DFT results

- simple hexagonal Si (space group P6/mmm), started as P6/mmm: r2SCAN+D4 calculated band gap E<sub>g</sub> 0.0 eV [experiment: Si (diamond cubic, Fd-3m): band gap = 1.1 eV]
- tetragonal Au<sub>5</sub>Zn<sub>4</sub>Sn (space group P4/mmm): DFT-r2SCAN calculated band gap E<sub>g</sub> 0.0 eV